Computed values

[DFT-PBE] rock-salt vanadium mononitride: lattice parameter a = 4.120 Å, calculated density = 6.168 g/cc, mean distance to the closest neighbouring atom = 2.060 Å; vs experiment: a = 4.136 Å (powder X-ray diffraction), density 6.11 g/cm³ (cubic)